DFT results

B2 FeCo [Pm-3m, #221] by PBE → elastic Debye temperature θD 490.9 K
Ga3PAs2 [I-4m2, #119] by r²SCAN+rVV10 → elastic Debye temperature θD 377.0 K
Rb3Cl2Br [P-3m1, #164] by PBE → elastic Debye temperature θD 152.2 K
rubidium lead iodide [Cmcm, #63] by PBEsol → elastic Debye temperature θD 105.0 K
Mg6SSe4Te [P3m1] by PBE → elastic Debye temperature θD 245.1 K
Ru2FeBi [Fm-3m] by PBE → elastic Debye temperature θD 292.9 K
delta′-niobium nitride, initial symmetry P63/mmc by r2SCAN → elastic Debye temperature θD 758.1 K [measured: NbN (hexagonal epsilon-NbN, P63/mmc): Debye temperature = 738 K (ceramic, 300 K, from elastic constants, ultrasonic interferometry)]
CuRu [R-3m, #166] by PET-OMAD-S (machine-learned potential) → elastic Debye temperature θD 393.0 K
AgGaAsCl [I212121] by PBE → elastic Debye temperature θD 188.6 K
CuPt-ordered Ga2PAs by LDA → elastic Debye temperature θD 387.5 K
SnInAg2 [Cmmm, #65] by PBE → elastic Debye temperature θD 100.9 K
Mg4EuSrSb4 [P2/m, #10] by PBEsol → elastic Debye temperature θD 259.8 K